Calculated properties

Within PET-OMAD-S (machine-learned potential), Sc5Bi4Se (I4/m) is found to have a polycrystalline shear modulus in the Voigt-Reuss-Hill approximation of 37.26 GPa, an E_Hill of 94.13 GPa, a C11 of 142.7 GPa, a C12 of 38.21 GPa, a C13 of 19.65 GPa and a C33 of 155.7 GPa.

stannite copper cadmium tin sulphide (I-42m) (under uniaxial strain of +0.5% in the [110] direction) was studied in HSE06 hybrid DFT, where its mean atomic volume equals 21.6 Å³ per atom.

Within MACE-MPA-0+D3(BJ) (machine-learned potential), K2NaGeOF5 (I4mm) ((110) plane strained biaxially by +0.75%) is found to have a ΔE vs. the undeformed cell of 0.437 meV atom⁻¹ and a mean in-plane normal stress in the tension-positive convention of 0.633 GPa.

Within DFT-LDA, Mg3CdPbO6 (R3m) is found to have a DOS near E_F (about ±0.4 eV) of 0.400 states/eV per atom.

Within r2SCAN+rVV10, Y2MnRu2 (Immm) is found to have a formation energy per atom of -0.29 eV/atom.

Within GGA-PBEsol, Sc3As2Se (C2/m) (C2/m atomic arrangement) is found to have a DOS near E_F (about ±0.4 eV) of 0.332 states/eV per atom and a ΔE relative to the Immm configuration of 0.323 meV atom⁻¹.

Pb3O4 (Pbam) (+1% biaxial strain in the (001) plane) was studied in GGA-PBEsol, where its mean atomic volume equals 16.9 Å³ per atom. Experiment gives unstrained Pb3O4 (P42/mbc) a volume of 18.20 Å³/atom (293 K, diffraction).

Within r2SCAN meta-GGA, MnCoPd2Ni2 (P2/m) (+1.5% uniaxial strain along [010], other dimensions held) is found to have a DOS near E_F (about ±0.2 eV) of 0.684 states/eV per atom, a DOS spin polarization near E_F of -57.17 %, a largest on-site spin moment of 3.761 μ_B, a ΔE vs. the undeformed cell of 2.334 meV atom⁻¹ and an axial stress under uniaxial loading (tensile positive) of 3.365 GPa.

SiGe (P-4m2) ((100) plane strained biaxially by +1.5%) was studied in B3LYP, where its calculated band gap equals 1.52 eV. Experimentally, Si0.5Ge0.5 (alloy, amorphous) has an optical gap of 1.45 eV (film, hydrogenated a-Si,Ge:H, about 50 at.% Ge, glow discharge, Tauc plot).

Within DFT-LDA, SbGaN2 (P-3m1) (with the lattice vectors of AlGaN2) is found to have a DOS near E_F (about ±0.4 eV) of 0.145 states/eV per atom.

Within vdW-DF3-opt2, carbon dioxide (Pbcn) is found to have an effective mass of electrons of 0.73 m0.

Within SevenNet-l3i5 (machine-learned potential), CoNi4 (R-3m) (under uniaxial strain of +2.4% in the [0001] direction) is found to have a ΔE vs. the undeformed cell of 6.489 meV atom⁻¹ and an axial stress under uniaxial loading (tensile positive) of 7.985 GPa.

Within r2SCAN meta-GGA, NaCl-type magnesium telluride is found to have a median photon energy hν for optical transitions of 4.893 eV.

Within HSE06 hybrid DFT, Co2CrGaO6 (R3) (remark: doubtful: it includes the strain energy of another functional's geometry) is found to have a formation energy per atom of -1.74 eV/atom.

Within MACE-MPA-0 (machine-learned potential), KMgBiI6 (P312) is found to have a mean atomic volume of 46.9 Å³ per atom.

Within HSEsol, Mo2ReSnS8 (Pm) is found to have a calculated band gap of 0.00 eV.

Within GGA-PBEsol, Li2MgCl2Br2 (Cmmm) is found to have a softest optical mode frequency at q = 0 (negative if unstable) of 82.75 cm⁻¹.

AlInSi2Te6 (P312) was studied in mBJ (remark: doubtful), where its hole effective mass (harmonic mean over directions) equals 0.637 m0.

Within WC, CdSiAs2 (Ama2) is found to have a DOS near E_F (about ±0.4 eV) of 0.183 states/eV per atom.

Within PBEsol+SOC, TiSi3VC5 (P3m1) (with the lattice vectors of TiSi3TaC5) is found to have a DOS near E_F (about ±0.2 eV) of 0.334 states/eV per atom, a largest on-site spin moment of 0.188 μ_B and a maximum on-site orbital magnetic moment (absolute value) of 0.002 μ_B.

Cs2Rb2HgSb2 (R-3m) was studied in HLE16, where its effective mass of electrons equals 0.51 m0.

Within r2SCAN+rVV10, HNiSe2 (Pmn21) is found to have a DOS near E_F (about ±0.2 eV) of 0.235 states/eV per atom.

C8H10N14O4 (P-1) ((001) plane strained biaxially by +2%) was studied in rVV10, where its mean atomic volume equals 9.9 Å³ per atom. Experimentally, unstrained C8H10N14O4 (P-1) has a volume of 9.96 Å³/atom (150 K, diffraction).

LaLuSbBi (R3m) was studied in GGA-PBEsol, where its mean atomic volume equals 31.0 Å³ per atom.

CrSn2O6 (P42/mnm) was studied in PBEsol+SOC, where its DOS near E_F (about ±0.4 eV) equals 0.256 states/eV per atom, its largest on-site spin moment equals 1.991 μ_B and its maximum on-site orbital magnetic moment (absolute value) equals 0.033 μ_B.

ZnHgSSe (P3m1) (-3% biaxial strain in the (10-10) plane) was studied in MACE-MPA-0+D3(BJ) (machine-learned potential), where its mean atomic volume equals 23.7 Å³ per atom.

Within HSE06 hybrid DFT, Ga2Al4N3P3 (Cm) (+2% biaxial strain in (100), no Poisson relaxation) is found to have a mean nearest-neighbour (NN) spacing of 2.048 Å, a distance from aluminum to the closest atom in its first coordination shell of 1.897 Å and a distance from aluminum to the furthest atom in its first coordination sphere of 2.040 Å.

Within GGA-PBEsol, Li2Ga2SiS6 (Cc) is found to have a static dielectric constant ε_0 of 9.0.

CaSiSe3 (Pm-3m) was studied in MACE-MPA-0 (machine-learned potential), where its bulk modulus K equals 46 GPa.

Within GGA-PBEsol, HfNi6Al (Amm2) (with the lattice vectors of HfPd6Al) is found to have a total magnetic moment per atom of 0.05 μB per atom.

Within MS2, NbNi2Cu3Al2 (P3m1) is found to have a DOS near E_F (about ±0.2 eV) of 0.503 states/eV per atom.

Within HSE06 hybrid DFT, Sr2MgGa3 (Cm) is found to have a DOS near E_F (about ±0.2 eV) of 0.333 states/eV per atom.